{"compound": "half-Heusler PtScSb", "method": "GGA-PBEsol", "volume per atom [Å^3/atom]": 20.9}
{"compound": "trigonal Hg₃Se₂Te", "space_group": "P-3m1, no. 164", "system": "using the Pb₃Se₂Te cell parameters", "method": "GGA-PBEsol", "density of electronic states g(E) within roughly 0.2 eV on either side of the Fermi level [states/eV per atom]": 0.660}
{"compound": "trigonal WNbSSe₃", "space_group": "P3m1, no. 156", "method": "PBE+D3(BJ)", "volume per atom [Å^3/atom]": 19.8}
{"compound": "monoclinic Ti₂WHfSi₄", "space_group": "Pm, no. 6", "method": "r²SCAN", "enthalpy of formation [eV/atom]": -0.58}
{"compound": "NbO2", "space_group": "Pbcn", "system": "on the lattice of TiO2", "method": "r²SCAN", "calculated electronic band gap [eV]": 0.00, "measured": "unstrained NbO2 (I41/a): band gap 0.88 eV"}
{"compound": "rhombohedral Cu₄ZrLu₂Ca", "space_group": "R-3m, no. 166", "system": "-1.5% [0001] uniaxial strain", "method": "MACE-MPA-0 (machine-learned potential)", "total energy per atom referenced to zero strain [meV per atom]": 1.031, "σ (uniaxial, tension positive) [GPa]": -1.123}
{"compound": "CuPt-type In₀.₅Ga₀.₅P", "system": "(10-10) biaxial strain, ε = -2.4%", "method": "GGA-PBE", "calculated electronic band gap [eV]": 0.55, "measured": "unstrained In0.5Ga0.5P (R3m): band gap 1.8 eV (spontaneously ordered sample, approximate value)"}
{"compound": "tetragonal NiIr₂Fe", "space_group": "P4/mmm, no. 123", "method": "GGA-PBE", "remark": "not the ground state", "volume per atom [Å^3/atom]": 13.0}
{"compound": "monoclinic Al₃Ga₄N₄P₃", "space_group": "Cm, no. 8", "method": "PBE+D4", "volume per atom [Å^3/atom]": 14.4}
{"compound": "ordered GeSe₁.₅S₀.₅", "system": "nanosheet, using the Sn₂Se₃S cell parameters", "method": "HSE", "calculated direct gap Eg,dir [eV]": 0.982}
{"compound": "cubic ordered BaHf₀.₂₅Zr₀.₇₅O₃", "space_group": "Im-3m, no. 229", "system": "+2% biaxial (001) strain at constant perpendicular cell length", "method": "DFT-LDA", "mean NN distance [Å]": 2.267, "minimum first-shell coordination distance d_min of O [Å]": 2.065, "longest O–X distance (X = first-shell neighbor) [Å]": 2.131}
{"compound": "CaAl2HfO6", "space_group": "Pmma", "system": "Pmma order with 33% unlike pairs", "method": "GGA-PBEsol", "density ρ [g/cc]": 6.286, "mean NN distance [Å]": 1.921, "lattice parameter along the a axis [Å]": 5.133, "unit-cell edge length b [Å]": 7.412, "lattice parameter c [Å]": 5.117}
{"compound": "tetragonal Li₂PtF₆ (lithium hexafluoroplatinate(IV))", "space_group": "P4₂/mnm, no. 136", "system": "(001) biaxial strain, ε = +3%", "method": "GGA-PBEsol", "volume per atom [Å^3/atom]": 11.4, "measured": "unstrained Li2PtF6 (P42/mnm): volume 10.93 Å³/atom (150 K, diffraction)"}
{"compound": "PtPdSe4", "space_group": "P21/c", "system": "-3% biaxial strain in the (010) plane, other dimensions held", "method": "GGA-PBEsol", "total energy per atom referenced to zero strain [meV per atom]": 15.46, "average in-plane stress (σxx + σyy)/2 (tensile > 0) [GPa]": -3.979}
{"compound": "tetragonal Ga₂Na", "space_group": "I4/mmm, no. 139", "method": "PW91", "enthalpy of formation [eV/atom]": -0.09}
{"compound": "monoclinic ordered CsSnCl₁.₅Br₁.₅", "space_group": "Cm, no. 8", "method": "DFT-LDA", "isotropic shear modulus μ (Hill approximation) [GPa]": 10.66, "Young's modulus E in the Hill approximation [GPa]": 28.34, "Poisson's ratio νH in the Hill approximation": 0.330, "polycrystalline longitudinal sound velocity [km s⁻¹]": 3.185, "speed of sound (shear waves, polycrystal) [km s⁻¹]": 1.605, "θD^el [K]": 165.2}
{"compound": "MoTaTe₄", "system": "nanosheet", "method": "RPBE", "density of electronic states g(E) within roughly 0.2 eV on either side of the Fermi level [states/eV per atom]": 0.702}
{"compound": "ilmenite-type cobalt metatitanate", "system": "(10-10) biaxial strain, ε = +3%", "method": "MACE-MPA-0 (machine-learned potential)", "total energy per atom referenced to zero strain [meV per atom]": 16.04, "average in-plane stress (σxx + σyy)/2 (tensile > 0) [GPa]": 7.981}
{"compound": "monoclinic ordered ThNBr₀.₅Cl₀.₅", "space_group": "P2₁/m, no. 11", "system": "(001) biaxial strain, ε = +1.5%", "method": "r2SCAN+rVV10", "volume per atom [Å^3/atom]": 20.5}
{"compound": "tetragonal Ta₂LaCeTe₂", "space_group": "P4mm, no. 99", "method": "SevenNet-l3i5 (machine-learned potential)", "bulk modulus K [GPa]": 68}
{"compound": "trigonal CrSe₂ (chromium diselenide)", "space_group": "P-3m1, no. 164", "method": "DFT-LDA", "volume per atom [Å^3/atom]": 18.3}
{"compound": "rhombohedral AsI₃ (arsenic(III) iodide)", "space_group": "R-3, no. 148", "system": "2 GPa", "method": "SevenNet-0+D3(BJ) (machine-learned potential)", "remark": "without LO-TO splitting", "highest Γ-point phonon frequency [cm^-1]": 187, "measured": "AsI3 (R-3) at ambient pressure: highest zone-centre phonon 216 cm⁻¹ (solid-state vibrational spectra)"}
{"compound": "hexagonal ordered BiIn₀.₅Ga₀.₅O₃", "space_group": "P-6m2, no. 187", "method": "GGA-PBEsol", "enthalpy of formation [eV/atom]": -1.47}
{"compound": "ZrSi3C2Ge2", "space_group": "P3m1", "method": "r2SCAN+rVV10", "density ρ [g/cc]": 4.751, "mean NN distance [Å]": 2.107, "lattice parameter along the a axis [Å]": 3.213, "lattice parameter c [Å]": 13.48, "mean radius of the first coordination shell around the zirconium site [Å]": 2.254}